Calculated properties

Calculations on Fe6Sn6Tb in Cmcm, No. 63 with GGA-PBE yield a unit-cell edge length a of 8.981 Å, a b of 18.74 Å and a cell parameter along the c axis of 5.425 Å. In experiments on it, a = 8.92, b = 18.62, c = 5.39 Å (diffraction, on the paper's own axes).
Calculations on GaInNSb in R3m, No. 160 with GGA-PBE yield a N(E) within ~0.2 eV of EF of 0.239 states/eV per atom.
With revPBE, we obtain for TaSiCSn in Pmm2 (on the lattice of GeSiCSn) a N(E) within ~0.2 eV of EF of 0.661 states/eV per atom and an average Fermi velocity of 2.988 10⁵ m/s.
With GFN1-xTB (tight binding), we obtain for a 2D form of Mo2S6W (under an in-plane biaxial strain of +1.6%) an energy difference ΔE with respect to the unstrained lattice of 5.595 meV atom⁻¹ and a mean normal membrane stress (tension positive) of 1.776 N/m.
Calculations on HfO4V in Pc, No. 7 (under biaxial strain of +2% in the (001) plane) with GGA-PBEsol yield a unit-cell edge length a of 4.987 Å, a b of 4.949 Å, a cell parameter along the c axis of 5.209 Å, a calculated density of 7.637 g/cc, an average nearest-neighbour interatomic distance of 1.913 Å and a minimum first-shell distance around V of 1.827 Å.
With GGA-PBEsol, we obtain for HfNb2Si4Zr in Pmmm, No. 47 (at a pressure of 3 GPa) a cell volume per atom of 16 Å3/atom.
Calculations on Ga3PAs2 in P3m1 (-1.5% biaxial strain in the (0001) plane) with GFN1-xTB (tight binding) yield a frequency of the lowest Γ-point optical mode (negative values denote imaginary frequencies) of 45.93 cm^-1.
With EAM (force field), we obtain for AlNi in R-3m, No. 166 (under biaxial strain of +3% in the (0001) plane) an energy difference ΔE with respect to the unstrained lattice of 18.08 meV atom⁻¹ and a mean in-plane stress (negative in compression) of 7.107 GPa.
With GGA-PBE, we obtain for a 2D form of MoSeTe (εyy = +2.4%, other strain components zero, y in-plane and ⊥ shortest lattice vector) an ionization potential (IP) of 5.1 eV.
Calculations on BBe2F2KO3 in R32, No. 155 (at a pressure of 15 GPa) with GW (G0W0@PBE) yield a calculated E_gap of 11.7 eV. Experiment gives BBe2F2KO3 (R32) at ambient pressure an optical gap of 9.7 eV (7 K, lowest).
Calculations on CdHg2Se8Zn5 in Pm, No. 6 with PET-OMat-S (machine-learned potential) yield a cell volume per atom of 26 Å3/atom.
Calculations on Al6PAs5 in Pm (-1.5% biaxial strain in the (001) plane) with HSE06@PBE yield a calculated E_gap of 1.9 eV.
Calculations on Na4LiF5 in R-3m (+0.5% uniaxial strain along [0001]) with GGA-PBEsol yield a cell volume per atom of 12 Å3/atom.
With HSE, we obtain for C2SiZr in P6_3mc, No. 186 a calculated direct band gap of 1.585 eV.
With GGA-PBEsol, we obtain for Fe2Mo2NiSi4 in P3m1, No. 156 an enthalpy of formation of -0.2 eV per atom.
Calculations on FeNi in R-3m, No. 166 with LDA (VWN) yield a net magnetic moment μ of 1.6 μB per atom. In experiments on Fe0.5Ni0.5 (alloy, Fm-3m), the saturation moment per atom is 1.56 μB (single crystal, 300 K, disordered, volume magnetization).
With GGA-PBEsol, we obtain for Mg4Se3Te in Cm (+3% biaxial strain in the (001) plane) an energy difference ΔE with respect to the unstrained lattice of 8.393 meV atom⁻¹ and a mean in-plane stress (negative in compression) of 1.596 GPa.
With r²SCAN+rVV10, we obtain for Al4Ni3Pt in Pm, No. 6 (remark: doubtful: it includes the strain energy of another functional's geometry) an enthalpy of formation of -0.7 eV per atom.
Calculations on ReRu9 in P-6m2 (-0.5% biaxial strain in the (0001) plane) with DFT-LDA yield a (0001) out-of-plane strain of 0.263 %.
Calculations on AlAs2Ga2Sb in Imm2, No. 44 (+0.75% strain applied along the [100] axis) with r²SCAN yield a cell volume per atom of 25 Å3/atom.
With GGA-PBEsol, we obtain for Ge2NiPt in P2_1/m, No. 11 (under biaxial strain of +1.5% in the (001) plane) a unit-cell edge length a of 5.536 Å, a b of 3.650 Å, a cell parameter along the c axis of 5.894 Å, a calculated density of 11.13 g/cc, an average nearest-neighbour interatomic distance of 2.399 Å and a minimum first-shell distance around Pt of 2.500 Å.
Calculations on Ag2AsO3F in C2/c with r²SCAN yield a calculated E_gap of 0.4 eV.
Calculations on Cu7Mo6 in R-3m, No. 166 (under biaxial strain of +3% in the (0001) plane) with GGA-PBEsol yield a (0001) out-of-plane strain of -2.136 %.
With HSE06@PBE, we obtain for MoSSe3W in P3m1, No. 156 a calculated direct band gap of 1.811 eV.